Calculated properties

[PBE] ZrNbN2 (P4/mmm), -1.5% uniaxial strain along [100]: c = 4.522 Å, D_calc = 7.742 g cm⁻³, mean NN distance = 2.243 Å, shortest center-to-vertex distance in the Nb coordination polyhedron = 2.243 Å, distance from Nb to its farthest first-shell neighbor = 2.261 Å, average Poisson strain = 0.463 %
[r2SCAN] V2Ti3Si3 (#193), -1.5% biaxial strain in the (10-10) plane: c = 4.851 Å, D_calc = 4.899 g cm⁻³, mean NN distance = 2.509 Å, shortest center-to-vertex distance in the Ti coordination polyhedron = 2.534 Å, distance from Ti to its farthest first-shell neighbor = 3.160 Å, εzz (z normal to the (10-10) plane) = 0.981 %
[PBEsol] matlockite-type BaFI (#129), +1.6% uniaxial strain along [100]: c = 7.795 Å, D_calc = 5.632 g cm⁻³, mean NN distance = 2.954 Å, shortest center-to-vertex distance in the Ba coordination polyhedron = 2.650 Å, distance from Ba to its farthest first-shell neighbor = 2.686 Å, average Poisson strain = -0.621 % [lab value: BaFI (P4/nmm): density = 5.45 g/cm³ (Eu-doped); unstrained BaFI (E0_1 type, P4/nmm): a = 4.66, c = 7.95 Å]
[r2SCAN] Mo3NbN4 (#187), +2% biaxial strain in the (10-10) plane: c = 11.66 Å, D_calc = 8.625 g cm⁻³, mean NN distance = 2.174 Å, shortest center-to-vertex distance in the N coordination polyhedron = 2.136 Å, distance from N to its farthest first-shell neighbor = 2.282 Å, εzz (z normal to the (10-10) plane) = -1.260 %
[LDA] Co4Fe3 (#166), +2.4% uniaxial strain along [11-20]: c = 40.80 Å, D_calc = 9.851 g cm⁻³, mean NN distance = 2.373 Å, shortest center-to-vertex distance in the Fe coordination polyhedron = 2.364 Å, distance from Fe to its farthest first-shell neighbor = 2.440 Å, average Poisson strain = -0.525 %
[PBEsol] NaBiS2 (sodium bismuth sulfide) (#166), +1% uniaxial strain along [11-20]: c = 20.11 Å, D_calc = 5.215 g cm⁻³, mean NN distance = 2.841 Å, shortest center-to-vertex distance in the S coordination polyhedron = 2.820 Å, distance from S to its farthest first-shell neighbor = 2.916 Å, average Poisson strain = -0.287 %
[rVV10] ordered WS0.75Te1.25 (#156) (remark: doubtful): c = 27.10 Å
[PBE] SnRuBa2O6 (#123), -1% uniaxial strain along [100]: c = 4.100 Å, D_calc = 7.064 g cm⁻³, mean NN distance = 2.207 Å, shortest center-to-vertex distance in the O coordination polyhedron = 2.028 Å, distance from O to its farthest first-shell neighbor = 2.087 Å, average Poisson strain = 0.233 %
[PBEsol] Pt2Ag2AlAs (P4mm), -0.5% biaxial strain in the (100) plane: c = 6.343 Å, D_calc = 11.64 g cm⁻³, mean NN distance = 2.545 Å, shortest center-to-vertex distance in the Pt coordination polyhedron = 2.526 Å, distance from Pt to its farthest first-shell neighbor = 3.030 Å, εzz (z normal to the (100) plane) = 0.812 %
[PBE] Al6PAs3Sb2 (#156), -0.8% biaxial strain in the (10-10) plane: c = 20.28 Å, D_calc = 3.676 g cm⁻³, mean NN distance = 2.485 Å, shortest center-to-vertex distance in the Al coordination polyhedron = 2.383 Å, distance from Al to its farthest first-shell neighbor = 2.674 Å, εzz (z normal to the (10-10) plane) = 0.505 %
[PBEsol] VTaBe2C2 (#187), -0.75% biaxial strain in the (10-10) plane: c = 6.215 Å, D_calc = 8.952 g cm⁻³, mean NN distance = 1.956 Å, shortest center-to-vertex distance in the V coordination polyhedron = 2.275 Å, distance from V to its farthest first-shell neighbor = 2.371 Å, εzz (z normal to the (10-10) plane) = 0.497 %
[PBEsol] AlCuGeSe4 (#82), +2% biaxial strain in the (100) plane: c = 10.86 Å, D_calc = 4.906 g cm⁻³, mean NN distance = 2.410 Å, shortest center-to-vertex distance in the Ge coordination polyhedron = 2.404 Å, distance from Ge to its farthest first-shell neighbor = 2.410 Å, εzz (z normal to the (100) plane) = -1.999 % [lab value: unstrained AlCuGeSe4 (I-4): a = 5.565, c = 10.682 Å (295 K, powder X-ray diffraction); unstrained AlCuGeSe4 (tetragonal): density = 4.75 g/cm³ (experimental density)]
[PBEsol] SnPbCu2Te4 (#82), +2.4% biaxial strain in the (100) plane: c = 12.84 Å, D_calc = 6.241 g cm⁻³, mean NN distance = 2.661 Å, shortest center-to-vertex distance in the Sn coordination polyhedron = 2.870 Å, distance from Sn to its farthest first-shell neighbor = 2.889 Å, εzz (z normal to the (100) plane) = -4.056 %
[PBEsol] NiCoRu (#107) (remark: doubtful): c = 10.47 Å
[PBE] TiVO3 (R-3), -1% biaxial strain in the (11-20) plane: c = 13.92 Å, D_calc = 4.752 g cm⁻³, mean NN distance = 1.956 Å, shortest center-to-vertex distance in the V coordination polyhedron = 2.047 Å, distance from V to its farthest first-shell neighbor = 2.060 Å, εzz (z normal to the (11-20) plane) = 1.030 %
[PBEsol] Ni2HfSi2 (#139), +1% biaxial strain in the (100) plane: c = 9.700 Å, D_calc = 8.760 g cm⁻³, mean NN distance = 2.371 Å, shortest center-to-vertex distance in the Hf coordination polyhedron = 2.865 Å, distance from Hf to its farthest first-shell neighbor = 3.085 Å, εzz (z normal to the (100) plane) = -1.073 %
[PBE+D3(BJ)] SnSb2O6 (R3), +1.5% uniaxial strain along [11-20]: c = 14.74 Å, D_calc = 5.623 g cm⁻³, mean NN distance = 2.043 Å, shortest center-to-vertex distance in the Sn coordination polyhedron = 2.056 Å, distance from Sn to its farthest first-shell neighbor = 2.226 Å, average Poisson strain = -0.650 %
[PBE] InGaO3 (R-3), -4.5% uniaxial strain along [11-20]: c = 14.47 Å, D_calc = 6.726 g cm⁻³, mean NN distance = 1.991 Å, shortest center-to-vertex distance in the In coordination polyhedron = 2.107 Å, distance from In to its farthest first-shell neighbor = 2.365 Å, average Poisson strain = 1.691 %
[r2SCAN] In6WO12 (R-3), +0.5% uniaxial strain along [1-100]: c = 8.961 Å, D_calc = 7.493 g cm⁻³, mean NN distance = 2.026 Å, shortest center-to-vertex distance in the O coordination polyhedron = 1.930 Å, distance from O to its farthest first-shell neighbor = 2.256 Å, average Poisson strain = -0.166 % [lab value: unstrained In6WO12 (rhombohedral, R-3): a = 9.48, c = 8.941 Å (powder, X-ray diffraction)]
[PBE] NiFe5O8 (#166), +1.5% biaxial strain in the (10-10) plane (remark: not the ground state; doubtful): c = 14.63 Å
[PBEsol] CsSnI2Br perovskite (P4/mmm), -1.5% uniaxial strain along [100]: c = 5.748 Å, D_calc = 4.488 g cm⁻³, mean NN distance = 3.215 Å, shortest center-to-vertex distance in the Br coordination polyhedron = 2.874 Å, distance from Br to its farthest first-shell neighbor = 2.874 Å, average Poisson strain = 0.037 %
[r2SCAN] RbLaS2 (R-3m), +1.2% biaxial strain in the (10-10) plane: c = 23.24 Å, D_calc = 3.814 g cm⁻³, mean NN distance = 3.043 Å, shortest center-to-vertex distance in the La coordination polyhedron = 2.919 Å, distance from La to its farthest first-shell neighbor = 2.936 Å, εzz (z normal to the (10-10) plane) = -0.757 % [lab value: unstrained RbLaS2 (R-3m): c = 22.93 Å (X-ray diffraction)]
[r2SCAN] SiO2 (silica) (#181), +1% uniaxial strain along [11-20]: c = 5.515 Å, D_calc = 2.425 g cm⁻³, mean NN distance = 1.610 Å, shortest center-to-vertex distance in the Si coordination polyhedron = 1.609 Å, distance from Si to its farthest first-shell neighbor = 1.611 Å, average Poisson strain = -0.326 % [lab value: unstrained SiO2 (high-temperature quartz, P6222): density = 2.52 g/cm³ (high-temperature form); unstrained SiO2 (β-quartz, P6422): a = 4.99, c = 5.45 Å (high-temperature form)]
[PBE+D3(BJ)] MgSnO2 (P4mm) (remark: doubtful): c = 4.572 Å
[PBE] Ni3La7 (#186), +1% biaxial strain in the (10-10) plane: c = 6.557 Å, D_calc = 6.567 g cm⁻³, mean NN distance = 2.875 Å, shortest center-to-vertex distance in the La coordination polyhedron = 2.832 Å, distance from La to its farthest first-shell neighbor = 3.125 Å, εzz (z normal to the (10-10) plane) = -1.002 % [lab value: unstrained Ni3La7 (P63mc): a = 10.14, c = 6.475 Å (diffraction)]
[PBEsol] Si2CGe (#8), +2.4% biaxial strain in the (010) plane: c = 6.139 Å, D_calc = 3.852 g cm⁻³, mean NN distance = 2.059 Å, distance from C to its farthest first-shell neighbor = 2.166 Å
[r2SCAN] Ba2PTaO6 (#123) (remark: doubtful): c = 8.359 Å
[PBE] BaPbTi2O6 (Pmm2) (remark: doubtful): c = 4.550 Å
[PBE] InMo3Te3 (#176), -1% uniaxial strain along [11-20]: c = 4.608 Å, D_calc = 7.083 g cm⁻³, mean NN distance = 2.863 Å, shortest center-to-vertex distance in the Mo coordination polyhedron = 2.652 Å, distance from Mo to its farthest first-shell neighbor = 2.889 Å, average Poisson strain = 0.228 % [lab value: unstrained InMo3Te3 (Tl2Mo6Se6 type, P63/m): a = 9.326, c = 4.59 Å (powder, X-ray diffraction)]
[PBE] InGaN2 (P-4m2), -1% uniaxial strain along [100]: c = 4.872 Å, D_calc = 6.410 g cm⁻³, mean NN distance = 2.036 Å, shortest center-to-vertex distance in the N coordination polyhedron = 1.992 Å, distance from N to its farthest first-shell neighbor = 2.164 Å, average Poisson strain = 0.267 %
[PBE] RbCuScN2 (P-4m2), +3% uniaxial strain along [100]: c = 6.405 Å, D_calc = 3.811 g cm⁻³, mean NN distance = 2.251 Å, shortest center-to-vertex distance in the N coordination polyhedron = 2.030 Å, distance from N to its farthest first-shell neighbor = 2.193 Å, average Poisson strain = -1.052 %
[PBEsol] AlHg (P-6m2) (remark: doubtful): c = 4.493 Å